PBEsol gives KNa2SbO4 (space group I-42m) (remark: doubtful) a hole mass (harmonic mean over directions) of 4.329 m_e. HSE06 gives silicon(IV) selenide (space group I-42d, tetragonal) a volume of 27 Å³/atom. Experimentally, SiSe2 (Ibam) has a volume of 28.25 Å³/atom (diffraction). HISS gives Cu2CdSiSeSTe2 (space group P1) a bulk modulus of 61 GPa. r2SCAN gives V2RhC (space group R3m) a density of states within about 0.2 eV of the Fermi level of 0.675 states/eV per atom, a mean Fermi velocity of 2.872 10⁵ m/s, a Drude plasma energy (mean over directions) of 4.053 eV, a Drude plasma energy (in the basal plane) of 4.634 eV, a Drude plasma energy (along c) of 2.516 eV and a resistivity times mean free path, ρλ (mean over directions) of 11.31 10⁻¹⁶ Ω m². r2SCAN predicts that chalcostibite copper antimony disulphide (-2.4% biaxial strain in the (001) plane) has a volume of 20 Å³/atom. Measurements on unstrained CuSbS2 (Pnma) find a volume of 20.70 Å³/atom (diffraction). HSE06 gives Zr3MnO (space group Pm-3m, cubic) (-2% uniaxial strain along [110]) a density of states within about 0.2 eV of the Fermi level of 0.517 states/eV per atom, a spin polarisation near the Fermi level of -33.73 %, a largest spin moment on one atom of 4.414 μB, an energy relative to the unstrained cell of 3.992 meV/atom and a uniaxial stress, positive in tension of -3.653 GPa. r2SCAN gives dimagnesium silicate (space group I-42d, tetragonal) (at 1.5 GPa) a lowest optical phonon at the zone centre (negative if imaginary) of 131.1 cm⁻¹, a mean electronic relative permittivity of 2.673, a long-wavelength refractive index (mean over directions) of 1.635 and a birefringence (extraordinary less ordinary index) of -0.014. In experiments on Mg2SiO4 (forsterite) at ambient pressure, the refractive index is 1.67 (at 589 nm, single value for birefringent crystal). In experiments on Mg2SiO4 (forsterite, Pnma) at ambient pressure, the size of the birefringence is 0.035 (at 589 nm). PBEsol gives Ir5Ru3 (space group P4/mmm) a shear modulus (Hill average) of 249.7 GPa, a Young's modulus (Hill average) of 612.9 GPa, an elastic constant C11 of 748.5 GPa, an elastic constant C12 of 135.4 GPa, an elastic constant C13 of 243.6 GPa and an elastic constant C33 of 627.2 GPa. LDA predicts that W2SnP (space group P4mm, tetragonal) has a density of states within about 0.2 eV of the Fermi level of 0.495 states/eV per atom and a mean Fermi velocity of 4.271 10⁵ m/s. RPA@PBEsol predicts that L12 Ni3Pd (space group Pm-3m) (remark: doubtful: it includes the strain energy of another functional's geometry) has a formation energy of 0.0 eV/atom. r2SCAN gives Na3SeO4H (space group P-43m, cubic) (remark: without LO-TO splitting) a highest zone-center phonon of 855 cm-1. PBEsol predicts that TaNb2Al (space group P4/mmm) (remark: without LO-TO splitting) has a highest zone-center phonon of 307 cm-1. LDA predicts that Ga2Al2N3P (space group P3m1, trigonal) has a density of states within about 0.2 eV of the Fermi level of 0.060 states/eV per atom. rev-vdW-DF2 gives elemental sulfur (space group Cmme, orthorhombic) (at 8 GPa) a lowest optical phonon at the zone centre (negative if imaginary) of 129.3 cm⁻¹. optB86b-vdW predicts that Hf2WIn (space group P4/mmm, tetragonal) has a volume of 20 Å³/atom. r2SCAN gives lanthanum orthotantalate (space group I41/a, tetragonal) (+2.4% biaxial strain in the (001) plane) a calculated band gap of 5.1 eV.